trigonal ordered Mg0.5Zn0.5O (P3m1)
functional: DFT (PBE)
cell volume per atom: 12.3 Å3/atom

4H-Au
functional: PET-OMat-S (machine-learned potential)
cell volume per atom: 18.0 Å3/atom
experiment: Au (Fm-3m): volume 16.88 Å³/atom (293 K, diffraction)

tetragonal ordered Mo0.5W0.5O3 (P4mm)
functional: CHGNet 0.3.0 (machine-learned potential)
cell volume per atom: 14.5 Å3/atom

orthorhombic TiZrNbN3 (Fmm2)
functional: RPBE
cell volume per atom: 11.1 Å3/atom

monoclinic ZnP2O6 (C2/c)
functional: SevenNet-l3i5+D3(BJ) (machine-learned potential)
cell volume per atom: 11.5 Å3/atom
experiment: volume 11.31 Å³/atom (diffraction)

BaPb (Cmcm)
functional: DFT (PBEsol)
cell volume per atom: 40.3 Å3/atom

ZnHgTe2 (P-4m2)
functional: MACE-MPA-0 (machine-learned potential)
cell volume per atom: 33.3 Å3/atom

monoclinic Ti3Zr2HfN6 (C2/m)
functional: r2SCAN meta-GGA
cell volume per atom: 10.8 Å3/atom